First-principles data

BEEF-vdW predicts that At4 Cd4 Cl3 F1 (I$\bar{4}$2m) has a formation energy from the elements of -0.86 eV atom⁻¹.
HSE06 hybrid DFT gives tetragonal SiS$_{2}$ (I$\bar{4}$2d) (remark: doubtful: it includes the strain energy of another functional's geometry) a formation energy from the elements of -0.70 eV atom⁻¹. When SiS2 (Ibam) is measured, the formation enthalpy is -250 kJ/mol, or -0.88 eV/atom (298 K, thermochemical tables).
SevenNet-l3i5 (machine-learned potential) gives Cu2ZnGeSeS3 (Cm) a formation energy from the elements of -0.43 eV atom⁻¹.
PET-MAD-S 1.6 (machine-learned potential) predicts that C1 N3 Ru1 Ti3 (P4mm) has a formation energy from the elements of -1.18 eV atom⁻¹.
RPA@r²SCAN predicts that O1 Ti4 (Pm$\bar{3}$m) has a formation energy from the elements of -1.15 eV atom⁻¹.
HSE06 hybrid DFT gives Al1 Cu1 Ni1 Ti1 (F$\bar{4}$3m) (remark: doubtful: it includes the strain energy of another functional's geometry) a formation energy from the elements of -0.49 eV atom⁻¹.
GGA-PBEsol predicts that CuAu-type CuGaTe$_{2}$ has a formation energy from the elements of -0.23 eV atom⁻¹. As measured, CuGaTe2 (I-42d) has a formation enthalpy of -168.2 kJ/mol, or -0.4358 eV/atom.
DFT-LDA gives Al3 Rh1 (Pm$\bar{3}$n) (remark: doubtful: it includes the strain energy of another functional's geometry) a formation energy from the elements of -0.61 eV atom⁻¹.